Calculated properties

B3LYP predicts that Ga2BP3 (space group P3m1) (uniaxial strain ε = -1.2% along [0001]) has a calculated smallest direct gap of 2.103 eV.

SOGGA gives YNbO4 (space group P2/c) a calculated smallest direct gap of 3.739 eV. In experiments on YNbO4 (C2/c), the optical gap is 4.4 eV (at an unstated temperature, from Tauc plots of transmittance, on a single crystal).

revM06 predicts that GaAl3P2As2 (space group Amm2) (at 4 GPa) has a calculated smallest direct gap of 3.397 eV.

HSE06 gives ScIn2N3 (space group Imm2) a calculated smallest direct gap of 2.162 eV.

HSE12s predicts that CaMg3Se4 (space group Cm) (-1.2% uniaxial strain along [010]) has a calculated smallest direct gap of 3.593 eV.

GW (G0W0 from PBE) gives La2CuBiS5 (space group Ima2) a calculated smallest direct gap of 2.348 eV.

revM06 predicts that Mg3P2 (space group P-3m1) has a calculated smallest direct gap of 3.902 eV. Experiment gives Mg3P2 (Ia-3) a band gap of 1.6 eV (approximate value).

r2SCAN+D3(BJ) predicts that ordered Ge0.875Si0.125 (space group Cm) (+6.75% shear deformation between [100] and [010]) (remark: doubtful: the gap is so narrow that the bands may be crossed or inverted) has a calculated smallest direct gap of 0.308 eV.